With PBE0@PBE, we obtain for a 2D form of ordered GaTe0.5Se0.5 (P-3m1) (2-layer) a calculated smallest direct gap of 2.398 eV. Experimentally, GaTe0.5Se0.5 (alloy, monoclinic, C2/m) has a band gap of 1.8 eV (nanostructure, photoluminescence).

Calculations on the (100) surface plane of tetragonal yttrium oxyfluoride (3.8-Å-thick slab) with HSE06@PBE yield a calculated smallest direct gap of 6.016 eV. Experimentally, bulk YOF (R-3m) has a band gap of 7.2 eV (powder).

Calculations on 2H-zinc selenide with GLLB-SC yield a calculated smallest direct gap of 2.436 eV. Experiment gives it a band gap of 2.8 eV (wurtzite, 300 K, direct).

Calculations on the (0001) surface plane of 4H-germanium (P63/mmc) (13.3 Å thick hydrogen-passivated film) with HSE06 hybrid DFT yield a calculated smallest direct gap of 0.785 eV.